DFT results

Sc12Co6Te (space group Im-3) was studied in DFT-r2SCAN, where its formation enthalpy equals -0.3 eV atom⁻¹.
Within DFT-r2SCAN, TmNiSn (space group #62) (remark: 4f moments left out) is found to have a magnetic moment of 0.0 μB/atom.
TlFe(BO<sub>3</sub>)<sub>2</sub> (space group #148) was studied in DFT-r2SCAN, where its formation enthalpy equals -1.9 eV atom⁻¹.
The (201) surface of Hf3Zr2Ni2 (space group C2/m) (no spin) was studied in DFT-r2SCAN, where its work function equals 3.6 eV.
Within r²SCAN+U, Cu<sub>11</sub>Mn<sub>13</sub>O<sub>32</sub> (space group #12) is found to have a magnetic moment of 0.7 μB/atom.
Within DFT-r2SCAN, Fe<sub>2</sub>Co<sub>3</sub>Si (space group #65) is found to have a cell volume per atom of 11 Å³ per atom.
Within r²SCAN+rVV10, GaSe<sub>2</sub> (space group #14) is found to have a cell volume per atom of 27 Å³ per atom.
Within r²SCAN+DMFT at 600 K with a fixed double counting, LaNiAl<sub>6</sub> (space group #123) is found to have a minimum of the magnetic-ion character at the VBM and at the CBM (DMFT, 0 if gapless or if the gap is set by a wide band) of 0.00 %.
Na3BiZn2O6 (space group C2/m) was studied in DFT-r2SCAN, where its cell volume per atom equals 12 Å³ per atom.
Dy<sub>3</sub>AsS<sub>2</sub> (space group #71) was studied in DFT-r2SCAN, where its modulus of rigidity equals 57 GPa and its E-modulus equals 143 GPa.
Within DFT-r2SCAN, elpasolite Cs<sub>2</sub>KScCl<sub>6</sub> is found to have a modulus of rigidity of 10 GPa and an E-modulus of 25 GPa.
Tl<sub>4</sub>SiS<sub>4</sub> (space group #9) was studied in DFT-r2SCAN, where its cell volume per atom equals 28 Å³ per atom.
Within DFT-r2SCAN, Bi<sub>12</sub>TiO<sub>20</sub>(310) surface (space group #197) is found to have an ionisation energy of 5.3 eV.
Within PBEsol against the same mixture relaxed again, Ni<sub>3</sub>In<sub>2</sub>Se<sub>2</sub> shandite (compare: mixture) is found to have an E(compound) − E(competing-phase mixture) in PBEsol of -76 meV/atom.
Within DFT-r2SCAN, Sr<sub>3</sub>MnTiO<sub>7</sub>(010) surface (space group #63) is found to have an ionisation energy of 3.9 eV.
Sr3Ni2Cu4P6 (space group I4/mmm) was studied in DFT-r2SCAN, where its modulus of rigidity equals 43 GPa and its E-modulus equals 109 GPa.
Zn<sub>3</sub>Al<sub>2</sub>S<sub>6</sub> (space group #146) was studied in G0W0 with the Wannier-Mott model (from r²SCAN) (remark: with the binding by the Wannier-Mott model), where its computed optical band gap (G0W0-BSE) equals 4.08 eV and its lowest G₀W₀-BSE excitation energy at Q = 0 equals 4.08 eV.
SrCaCl2F2 (space group P4/nmm) was studied in DFT-r2SCAN, where its cell volume per atom equals 18 Å³ per atom.
Within DFT-r2SCAN, YRuO3 (space group Pnma) is found to have a stabilization energy of the most stable spin configuration found, collinear or not, relative to the trial's own configuration of 0.0 meV per magnetic atom, a frozen-geometry noncollinear (NCL) energy gain of 0.0 meV per magnetic atom, a stabilisation energy of non-collinear magnetic order with respect to the lowest-energy collinear order of 0.0 meV per magnetic atom, a noncoplanar stabilization energy relative to the most stable coplanar or collinear spin configuration of 0.0 meV per magnetic atom, a stabilization energy of the lowest collinear or noncollinear state relative to the ferromagnet of 8.8 meV per magnetic atom and a magnetization allowing for noncollinear spins of 0.00 T.
Within DFT-r2SCAN, Ca<sub>3</sub>BN<sub>3</sub>(110) surface (space group #123) is found to have an E<sub>surf</sub> of 0.7 J m-2.
Within DD-r²SCANH with spin-orbit coupling, defect chalcopyrite cadmium indium telluride (space group #82) is found to have a computed band gap of 1.6 eV. In the lab, it shows a band gap of 1.26 eV.
Gd2CoSn4 (space group Amm2) was studied in PBEsol+DMFT at 600 K with a fixed double counting, paramagnetic, where its computed paramagnetic-phase band gap from dynamical mean-field theory equals 0.0 eV, its mass enhancement m*/m from DFT+DMFT equals 1.18, its γ<sub>DMFT</sub> per f.u. equals 10.6 mJ/(mol K²), its DMFT instantaneous local magnetic moment equals 1.372 μB and its local magnetic moment at long times in dynamical mean-field theory equals 0.21 μB.
Within r²SCAN+rVV10, Ga<sub>2</sub>SnGeSe<sub>6</sub> (space group #43) is found to have a magnetic moment of 0.0 μB/atom.
Y<sub>2</sub>Ge<sub>3</sub> (space group #71) was studied in DFT-r2SCAN, where its formation enthalpy equals -0.8 eV atom⁻¹.